{"compound": "Pb2SnNb3O9", "space_group": "P-3m1", "system": "+0.8% biaxial strain in the (0001) plane", "method": "PET-OMAD-S (machine-learned potential)", "energy relative to the unstrained cell [meV/atom]": 0.807, "mean in-plane stress, positive in tension [GPa]": 1.242}
{"compound": "Ca6CN2Te", "space_group": "P4/mmm", "method": "HSE06@PBE", "computed smallest direct gap [eV]": 1.095}
{"compound": "YMnSe₃", "space_group": "#194", "method": "revTPSS", "largest spin moment on one atom [μB]": 3.849}
{"compound": "spinel LiZnNbO₄", "method": "GLLB-SC", "computed smallest direct gap [eV]": 5.372}
{"compound": "MoVS4", "system": "sheet, +2% uniaxial strain in its plane, at right angles to a shortest lattice vector", "method": "MACE-MPA-0 (machine-learned potential)", "energy relative to the unstrained cell [meV/atom]": 4.011, "uniaxial stress, positive in tension [N/m]": 2.182}
{"compound": "TaNbC₂", "space_group": "#166", "system": "under uniaxial strain of +2.25% in the [0001] direction", "method": "DFT (PBEsol)", "volume [Å³ per atom]": 11.1}
{"compound": "rutile ZnF₂", "system": "under uniaxial strain of +1.6% in the [100] direction", "method": "GW (G0W0@PBE)", "computed band gap [eV]": 6.85, "measured": "unstrained ZnF2 (P42/mnm): band gap = 7.0 eV"}
{"compound": "Zn₃SSe₂", "space_group": "#63", "method": "HSE06 hybrid DFT", "computed smallest direct gap [eV]": 1.536}
{"compound": "rhombohedral perovskite LaCuO₃", "method": "DFT (PBEsol)", "volume [Å³ per atom]": 11.4, "measured": "volume = 11.54 Å³/atom (diffraction)"}
{"compound": "Pb₂TiSnO₆", "space_group": "#25", "system": "+0.75% isotropic strain within the (001) plane", "method": "SevenNet-l3i5 (machine-learned potential)", "volume [Å³ per atom]": 13.8}
{"compound": "half-Heusler TiNiSn", "space_group": "F-43m", "method": "PW91", "Poisson's ratio (Hill average)": 0.274, "longitudinal speed of sound in a polycrystal [km/s]": 5.480, "transverse speed of sound in a polycrystal [km/s]": 3.059, "elastic Debye temperature [K]": 389.9, "measured": "Poisson's ratio = 0.271 (half-Heusler, polycrystal, RUS), Debye temperature = 417 K (calorimetric, low-temperature specific heat)"}
{"compound": "VCuI₂F", "space_group": "#12", "system": "at 3 gigapascals", "method": "WC", "net magnetic moment [μB per atom]": 0.00}